Computed values

ClScTe, two-dimensional (2D) nanosheet, +2% uniaxial strain along the shortest lattice vector by r²SCAN+rVV10 => calculated smallest direct gap 2.361 eV
Cs2SnBr6 (space group Fm-3m) by HSEsol => calculated smallest direct gap 2.441 eV
ferroelectric LN, uniaxial [0001] strain of -1.2% by PBE => calculated smallest direct gap 3.565 eV; vs measured: unstrained LiNbO3 (R3c): smallest direct gap = 4.12 eV (optical absorption)
In₂SSe (space group Pmn2₁), ε_biax = +0.8% in the (001) plane by PBE+D3 => calculated smallest direct gap 1.522 eV
HfSSe (space group P3m1) by GW (G0W0@PBE) => calculated smallest direct gap 2.422 eV
Cs₂F₄Hg (space group I4/mmm), +3% biaxial (001) strain at constant perpendicular cell length by PBE+D3(BJ) => calculated smallest direct gap 3.490 eV
Ga₂InO₆Sc (space group P3̄m1), ε_biax = +2% in the (0001) plane by HSE06 => calculated smallest direct gap 3.854 eV
BaCaO₆Ti₂ (space group I4̄2m) by PBE0 => calculated smallest direct gap 4.240 eV
MgHgBr4 (space group P-4m2), on the lattice of MgHgCl4 by PBE+D3 => calculated smallest direct gap 1.970 eV
MgO₂Zn (space group P3m1), ε_biax = +1% in the (112̄0) plane by GLLB-SC => calculated smallest direct gap 3.883 eV; vs measured: MgO2Zn (alloy, P63mc): band gap = 4.5 eV (film)
CaF₄Mg (space group Pmn2₁) by PBE0@PBE => calculated smallest direct gap 9.329 eV
BiCdClO₂ (space group P2₁/m), uniaxial [001] strain of +1% by HSE06@PBE => calculated smallest direct gap 4.151 eV
delafossite cuprous aluminate (space group R3̄m), ε_biax = +2.4% in the (0001) plane by GW (G0W0@PBE) => calculated smallest direct gap 3.883 eV
GeSe₄Sn, two-dimensional (2D) nanosheet, in-plane strain: +1.2%, biaxial by HSEsol => calculated smallest direct gap 1.025 eV
AgF₂Li (space group R3̄m), uniaxial [11̄00] strain of -2% by PBEsol => calculated smallest direct gap 2.927 eV
14H-silicon carbide, ε_biax = +2% in the (0001) plane by PBE0@PBE => calculated smallest direct gap 4.580 eV; vs measured: unstrained SiC (cubic, F-43m): smallest direct gap = 6.0 eV (300 K)
GaSe, sheet, +2% biaxial strain in its plane by r2SCAN => calculated smallest direct gap 2.069 eV
ZnCdGa4O8 (space group F-43m) by mBJ => calculated smallest direct gap 4.059 eV
cubic perovskite BTO by WC => calculated smallest direct gap 1.869 eV; vs measured: band gap = 3.41 eV (thermal gap from high-temperature equilibrium conductivity (above 600 C), conductivity minimum vs PO2)
MoSe₄W (space group P6̄m2), +1.5% biaxial (0001) strain at constant perpendicular cell length by HSE06@PBE => calculated smallest direct gap 1.807 eV; vs measured: unstrained MoSe4W (alloy, P63/mmc): smallest direct gap = 1.6 eV (80 K, reflectance)
sodium niobium oxide (NaNbO₃) (space group Amm2) by HSE06@PBE => calculated smallest direct gap 4.853 eV; vs measured: NaNbO3 (Pbcm): smallest direct gap = 4.45 eV (295 K, spectroscopic ellipsometry)
zincblende boron phosphide (space group F4̄3m) by WC => calculated smallest direct gap 3.393 eV; vs measured: BP (F-43m): smallest direct gap = 4.25 eV (film, photo- and electroreflectance)
hafnium titanate (HfTiO₄) (space group I4̄m2), at a pressure of 2.5 GPa by PBEsol => calculated smallest direct gap 2.534 eV
Bi₂Sb₂SnTe₇ (space group P3m1) by PBE0@PBE (remark: doubtful: the step to a band edge, which was taken from another method's bands, may not hold here) => calculated smallest direct gap 0.777 eV
Ca2AlTaO6 (space group I4/m), -3% uniaxial strain along [100] by GW (G0W0@PBEsol) => calculated smallest direct gap 6.014 eV
Mg₅O₆Zn (space group Cmmm) by HSE06@PBE => calculated smallest direct gap 5.610 eV
1T-tin(IV) selenide, uniaxial [11̄00] strain of -1% by LDA => calculated smallest direct gap 0.713 eV; vs measured: unstrained SnSe2 (CdI2 type, P-3m1): smallest direct gap = 1.62 eV (single crystal, 300 K, forbidden direct transitions, optical absorption edge)
α-CsCl (space group Pm-3m) by WC+SOC => calculated smallest direct gap 4.776 eV; vs measured: band gap = 8.3 eV (CsCl type, mostly low-temperature values)
Ba2LaNbO6 (space group Fm-3m) by HSEsol => calculated smallest direct gap 4.394 eV
SnSSe, sheet by PBE => calculated smallest direct gap 1.145 eV
BaPbTi2O6 (space group P4/mmm), on the lattice of SrPbTi2O6 by r2SCAN => calculated smallest direct gap 2.320 eV
wurtzite indium(III) nitride by HSE06 => calculated smallest direct gap 0.697 eV; vs measured: band gap = 0.67 eV